DFT results

Cr3WNb4N4 [Amm2, orthorhombic] | HSE06 | V/N: 11 A^3/atom
Al2Ni2FeMnTi2 [P-4m2, tetragonal] | MACE-MPA-0 (machine-learned potential) | elastic constant C44: 99.57 GPa | ν_VRH: 0.273 | polycrystalline longitudinal sound velocity: 6.335 km/s | transverse acoustic velocity vT in polycrystalline form: 3.539 km/s | θD from elastic constants: 506.6 K
CdPb3Se4 [I4/mmm, tetragonal], under 8 GPa | PBEsol | V/N: 24 A^3/atom
Pb2Mg2SSe3 [P4mm] | PBEsol | mass density: 6.306 g/cm3 | average nearest-neighbor distance: 2.690 Å | cell length a: 4.114 Å | lattice constant c: 11.39 Å | average Mg-site bond length (6 nearest neighbors): 2.818 Å
Al3RhCu2 [P4/mmm, tetragonal] | r2SCAN | mass density: 6.601 g/cm3 | average nearest-neighbor distance: 2.563 Å | cell length a: 2.991 Å | lattice constant c: 8.746 Å | average Cu-site bond length (8 nearest neighbors): 2.569 Å
Zn3Hg3SSe5 [P3m1, trigonal], (0001) plane strained biaxially by +1.2% | r2SCAN | V/N: 26 A^3/atom
Sn2Hf3 [P4/mbm, tetragonal] | r2SCAN+SOC | enthalpy of formation: -0.4 eV/atom
1T-TaS2 | BEEF-vdW | V/N: 21 A^3/atom; vs experimental value: TaS2 (Fmm2): volume = 35.06 Å³/atom (diffraction)
AlB4NSb4 [R3m, rhombohedral], under 5 GPa | r2SCAN | cell length a: 3.613 Å | lattice constant c: 45.12 Å | mass density: 5.580 g/cm3 | average nearest-neighbor distance: 2.102 Å | average Sb-site bond length (first coordination sphere): 2.232 Å
AgNaSe [Cmme, orthorhombic] | PBEsol | polycrystalline shear modulus in the Voigt-Reuss-Hill approximation: 4.60 GPa | Hill-averaged Young's modulus: 12.96 GPa | ν_VRH: 0.409 | polycrystalline longitudinal sound velocity: 2.619 km/s | transverse acoustic velocity vT in polycrystalline form: 1.029 km/s
Y3O4At [P4/mmm] | HSE06 | enthalpy of formation: -3.4 eV/atom
CuHg2AlSe4 [Cm] | SG4 | enthalpy of formation: -0.3 eV/atom
Pt3Co [Cmmm, orthorhombic] | r2SCAN | mean density of states in a window of roughly ±0.2 eV centred on EF: 0.694 states/eV per atom | average vF: 4.824 10⁵ m/s | spin polarization near the Fermi level: -13.78 % | polycrystalline shear modulus in the Voigt-Reuss-Hill approximation: 100.3 GPa | Hill-averaged Young's modulus: 264.6 GPa | maximum spin magnetic moment on a single atom: 2.264 μ_B; vs experimental value: Pt3Co (Cu3Au type, Pm-3m): ordered moment = 1.64 μB (for Co, atomically ordered)
ZnP2 [Pna21, orthorhombic] | PET-MAD-S 1.6 (machine-learned potential) | K0: 71 GPa; vs experimental value: ZnP2 (P41212): bulk modulus = 63.6 GPa (single crystal, ultrasonic velocities)
C6H8Cl2N2Pd [P2/c, monoclinic], (010) plane strained biaxially by -1% | B3LYP | calculated minimum direct energy gap: 3.295 eV
C6Br6 [P21/c, monoclinic] | r2SCAN+D3(BJ) | mass density: 3.497 g/cm3 | average nearest-neighbor distance: 1.640 Å | cell length a: 8.500 Å | lattice parameter b: 5.311 Å | lattice constant c: 12.23 Å | conventional-cell β: 108.5 degrees